According to PET-OMAD-S (machine-learned potential), Mg2Zn3Al (R-3m) has a bulk modulus of 67 GPa. According to r2SCAN+SOC, tetragonal MgZrZn (P4/nmm) has a volume of 20 Å³ per atom. At the GGA-PBEsol level, Sr2Ni2In5Sn (C2) shows a bulk modulus of 60 GPa. At the r²SCAN level, rhombohedral Sr₂AgO₂Cl (R3̄m) shows a calculated smallest direct gap of 3.522 eV. At the GGA-PBEsol level, rhombohedral In₂Al₅P₃As₄ (R3m) (uniaxial [0001] strain of -4.5%, laterally clamped) shows a calculated smallest direct gap of 1.403 eV. According to vdW-DF3-opt1, Mg2CdZnTe2Se2 (Pmm2) has a mean electron mass of 0.13 electron masses. At the DFT-LDA level, half-Heusler TiIrSb (uniaxial strain ε = +1.2% along [110]) shows a calculated band gap of 0.7 eV. In experiments on unstrained TiIrSb (F-43m), the optical gap is 2.4 eV (diffuse reflectance). At the PET-OMat-S (machine-learned potential) level, tetragonal Zr₂AuZn (P4/mmm) shows a volume of 19 Å³ per atom. According to rVV10, monoclinic WNbS₂TeSe (Pm) has a calculated band gap of 0.0 eV. At the EV93 level, trigonal Zr₂O (P3̄m1) shows a density of states within about 0.4 eV of the Fermi level of 0.360 states/eV per atom. According to LDA (VWN), cubic Zr₂WAu (Fm3̄m) has a density of states within about 0.2 eV of the Fermi level of 0.782 states/eV per atom and a mean Fermi velocity of 3.962 10⁵ m/s. According to HSE, trigonal ZrTi₅O₃ (P31m) has an energy of formation of -1.8 eV per atom. According to PET-OMAD-S (machine-learned potential), Pb6S5 (C2/m) (+2% biaxial strain in the (001) plane) has a lowest optical phonon at the zone centre (negative if imaginary) of 27.27 cm⁻¹. According to MACE-MPA-0 (machine-learned potential), tetragonal Zr₂CoRh (P4/mmm) has an energy of formation of -0.5 eV per atom. At the r2SCAN+D3(BJ) level, tetragonal Se (P4₂/mnm) (remark: doubtful; without LO-TO splitting) shows a top optical phonon of 380 cm⁻¹. When Se (trigonal selenium, P3121) is measured, the highest zone-centre phonon is 237 cm⁻¹ (single crystal, A1, Raman). At the r²SCAN level, ZnPSe (Pmn21) (on the lattice of CoPSe) shows a mean distance to the nearest neighbour of 2.156 Å and a mean distance from the Zn site to its 6 nearest neighbours of 2.345 Å. At the r²SCAN level, hexagonal Nb₄B₂SnTe (P6̄m2) (uniaxial strain ε = -2.4% along [112̄0]) shows a volume of 16 Å³ per atom. According to r²SCAN, rhombohedral Ca₂Ni₃Sn (R3̄m) has a resistivity times mean free path, ρλ (along c) of 8.563 10⁻¹⁶ Ω m². According to DFT-LDA, triclinic GaB₄As₃PSb (P1) has a hole mass (harmonic mean over directions) of 0.229 m_e. At the TM level, tetragonal TaTi₂InB (P4/mmm) shows a volume of 16 Å³ per atom. According to HSE06+D3(BJ), rhombohedral Nb₃MoS₈ (R3m) (biaxially strained by +1.5% in the (0001) plane) has a calculated band gap of 0.0 eV. At the GGA-PBEsol level, tetragonal perovskite BaPbO₃ shows a volume of 16 Å³ per atom. Measurements on BaPbO3 (C2/m) find a volume of 15.47 Å³/atom (diffraction). According to GGA-PBEsol, cubic HfRuRhGa (F4̄3m) has a density of states within about 0.2 eV of the Fermi level of 0.093 states/eV per atom. According to r²SCAN, Be2PN3 (Cmc21) (-0.75% uniaxial strain along [001]) has a calculated band gap of 5.6 eV.